As2Te3 (P2_1/c) by r2SCAN+rVV10 => magnetic moment 0.00 Bohr magnetons per atom
MgNiO3 (P63/mmc) by r2SCAN+U => magnetic moment 0.00 Bohr magnetons per atom
α-Al4SiC4 by r2SCAN+rVV10 => magnetic moment 0.00 Bohr magnetons per atom
B20 RuSi by r2SCAN+rVV10 => magnetic moment 0.00 Bohr magnetons per atom
PaFeAl (P-62m) by DFT (r2SCAN) => magnetic moment 0.14 Bohr magnetons per atom
Sc6IrSb2 (P-62m) by r2SCAN+rVV10 (remark: the magnetic order is undecided) => magnetic moment 0.35 Bohr magnetons per atom
SrAs2P (C2/m) by DFT (r2SCAN) => magnetic moment 0.00 Bohr magnetons per atom
In3AsSe3 (R3m) by r2SCAN+rVV10 => magnetic moment 0.00 Bohr magnetons per atom
Y5Te3 (Pnma) by DFT (r2SCAN) => magnetic moment 0.00 Bohr magnetons per atom
Zn2NCl (Pna2_1) by r2SCAN+rVV10 => magnetic moment 0.00 Bohr magnetons per atom
K2ThTe3 (C2/m) by DFT (r2SCAN) => magnetic moment 0.00 Bohr magnetons per atom
Cs5AuBi2 (R-3m) by DFT (r2SCAN) => magnetic moment 0.00 Bohr magnetons per atom
Ba3In3Al2 (Cmcm) by DFT (r2SCAN) => magnetic moment 0.00 Bohr magnetons per atom
MgSi (P2_1/m) by DFT-PBEsol => magnetic moment 0.00 Bohr magnetons per atom
Sc3CuGa2 (P-3m1) by DFT (r2SCAN) => magnetic moment 0.00 Bohr magnetons per atom
Sr5Al3F19 (I4/m) by DFT (r2SCAN) => magnetic moment 0.00 Bohr magnetons per atom
B1 LaBi by DFT-PBEsol => magnetic moment 0.00 Bohr magnetons per atom
AlSiCN (R3m) by hybrid DFT (HSE06) => magnetic moment 0.00 Bohr magnetons per atom
Sr14Fe14O39 (P1) by r2SCAN+U (remark: the magnetic order is undecided) => magnetic moment 0.23 Bohr magnetons per atom
CsSCN (Pnma) by DFT (r2SCAN) => magnetic moment 0.00 Bohr magnetons per atom
PoO2 (Fm-3m) by hybrid DFT (HSE06) => magnetic moment 0.00 Bohr magnetons per atom
Ag2P3 (C2/m) by DFT (r2SCAN) => magnetic moment 0.00 Bohr magnetons per atom
In3AsS2 (Pmma) by r2SCANh => magnetic moment 0.00 Bohr magnetons per atom
La2Mn3CuGe4 (P-4m2) by DFT (r2SCAN) (remark: the magnetic order is undecided) => magnetic moment 0.00 Bohr magnetons per atom
Al11O15N (P1) by r2SCAN+rVV10 => magnetic moment 0.00 Bohr magnetons per atom
Ba4Bi3MgO12 (Im-3m) by hybrid DFT (HSE06) => magnetic moment 0.00 Bohr magnetons per atom
In15BTe8S16 (Cm) by HSEsol => magnetic moment 0.00 Bohr magnetons per atom
Er2Fe3Si5 (P4/mnc) by DFT (r2SCAN) (remark: 4f moments left out; the magnetic order is undecided) => magnetic moment 0.00 Bohr magnetons per atom
rhombohedral CdSnO3 by r2SCAN+rVV10 => magnetic moment 0.00 Bohr magnetons per atom
Sc2RuCu (P4/mmm) by r2SCAN+rVV10 => magnetic moment 0.00 Bohr magnetons per atom
Sc4TaN5 (P6_3/mmc) by r2SCAN+rVV10 => magnetic moment 0.00 Bohr magnetons per atom
FePd3 (I4/mmm) by DFT (r2SCAN) => magnetic moment 1.04 Bohr magnetons per atom; vs observed: FePd3 (Pm-3m): saturation moment per atom 1.09 μB (experimental moment per formula unit)